First-principles data

LDA gives Cs2SnCl4I2 (I4/mmm) an electron band mass of 0.31 m_0.

PBEsol predicts that AgScGeO₄ (I4̄, #82) (on the lattice of AgAlGeO4) has a static εr of 8.

HSE06 gives NaICl₂ (R3̄m, #166) a computed minimum direct band gap of 3.622 eV.

PBEsol predicts that the Hf-Mo-Ir compound Hf₃MoIr₂ (Cmmm, #65) has a Debye temperature (elastic) of 301.6 K.

PET-OMat-S (machine-learned potential) predicts that FeSi2 (P4/mmm) (-0.8% biaxial strain in the (001) plane) (remark: without LO-TO splitting) has an ω_max(Γ) of 535 cm-1.

GW (G0W0@r2SCAN) gives pyrophyllite dehydroxylate (Al₂Si₄O₁₁) a computed minimum direct band gap of 7.437 eV.

PBEsol gives the Ba-Tl-In-Bi compound Ba₄Tl₃InBi₄ (Cm, #8) a V/N of 39 A^3/atom.

mBEEF predicts that the Ta-Pt-Al compound Ta₂PtAl₃ (P6₃/mmc, #194) has a heat of formation of -0.7 eV per atom.

HLE16 gives YAsO₃ (R3m, #160) a computed minimum direct band gap of 5.617 eV.

HSE06 predicts that Au3Al (P4/mmm) has a V/N of 17 A^3/atom.

rVV10 gives Ge2MnSe4 (R-3m) (at 1 GPa) (remark: doubtful: two programs disagree under rVV10) a DOS near EF (about ±0.2 eV) of 0.464 states/eV per atom and a DOS spin polarization near EF of -18.09 %.

AM05 gives A15 V3Ga (Pm-3n) a DOS near EF (about ±0.2 eV) of 1.851 states/eV per atom.

DD-r2SCANH gives indium sulfide (InS) (Fmm2, #42) a computed energy gap of 2.2 eV. Measurements on InS (Pnnm) find a band gap of 1.9 eV (single crystal, 300 K, optical measurements).

PET-OMAD-S (machine-learned potential) gives La₂VAsO₈ (I4̄m2, #119) a directionally averaged lattice thermal conductivity κL at 300 K of 2.928 W m-1 K-1, a lattice thermal conductivity perpendicular to the c axis at 300 K of 2.122 W m-1 K-1, a c-axis component of the lattice thermal conductivity tensor at 300 K of 4.538 W m-1 K-1 and a κl,avg (300 K, no isotope scattering) of 2.931 W m-1 K-1.

r2SCAN+D3(BJ) predicts that 3R-NbSe₂ has a V/N of 22 A^3/atom. In experiments on NbSe2 (R3m), the volume is 21.62 Å³/atom (diffraction).

PET-OMAD-S (machine-learned potential) predicts that ordered VGe₀.₅Sn₀.₅ (Pmm2, #25) has a heat of formation of 0.2 eV per atom.